Simulation summary

## Hf2S [P-3m1]
HSE12s results
calculated band gap Eg: 0.00 eV

## Sn₂GeSi [Pmm2, No. 25], uniaxial strain ∥ [010]: -2.25%, transverse dimensions constant
rMS-RPBEl results
calculated band gap Eg: 0.00 eV

## rock salt NaBr [Fm3̄m, No. 225]
LDA results
calculated band gap Eg: 3.82 eV
lab value: band gap = 7.5 eV (rock-salt, approximate)

## MgSiO₃ [C2/m, No. 12], ε_biax = +1.6% in the (001) plane
HSE06 results
calculated band gap Eg: 6.34 eV
lab value: unstrained MgSiO3 (enstatite, Pbca): band gap = 8.8 eV (300 K, normal-incidence specular reflectance)

## Ca3SrNb2O9 [P-3m1]
DD-RSH-CAM results
calculated band gap Eg: 6.00 eV

## TaN [I4₁md, No. 109]
HSE06 results
calculated band gap Eg: 1.00 eV
lab value: TaN (ε, hexagonal, P-62m): band gap = 0 eV (a metal, no gap)

## tau-MnAl [P4/mmm], +0.5% uniaxial strain along [100]
HSE06 results
calculated band gap Eg: 0.00 eV

## Nb2GeC MAX phase [P63/mmc], on the lattice of Nb2AuC
MS-PBEl results
calculated band gap Eg: 0.00 eV
lab value: unstrained Nb2GeC (P63/mmc): band gap = 0 eV (a metal, no gap)

## Zr₂Pt₂Se₇Te [P3m1, No. 156]
rVV10 results
calculated band gap Eg: 0.00 eV

## wurtzite ZnS [P63mc]
optB88-vdW results
calculated band gap Eg: 2.16 eV
lab value: band gap = 3.91 eV (2H, 2 K, gap at Gamma)

## SnS2 [Ibam]
vdW-DF3-opt1 results
calculated band gap Eg: 1.89 eV
lab value: SnS2 (2H, P-3m1): band gap = 2.2 eV (indirect)

## Hf₂InN [P6₃/mmc, No. 194], ε_biax = +1% in the (112̄0) plane
HSE06 results
calculated band gap Eg: 0.00 eV

## Zr₂Ge [I4/mcm, No. 140]
HISS results
calculated band gap Eg: 0.00 eV

## LaPbSbO6 [P312], on the lattice of LaSnSbO6
PBEsol results
calculated band gap Eg: 2.51 eV

## scheelite-type ScVO₄ [I4₁/a, No. 88], +2% (110) biaxial strain, out-of-plane dimension fixed
HSE06 results
calculated band gap Eg: 3.89 eV
lab value: unstrained ScVO4 (I41/amd): optical gap = 3.49 eV (77 K, lowest band of the luminescence excitation spectrum)

## In₂PbBr₂I₂ [C2/m, No. 12], ε_biax = +0.8% in the (100) plane
GLLB-SC results
calculated band gap Eg: 2.65 eV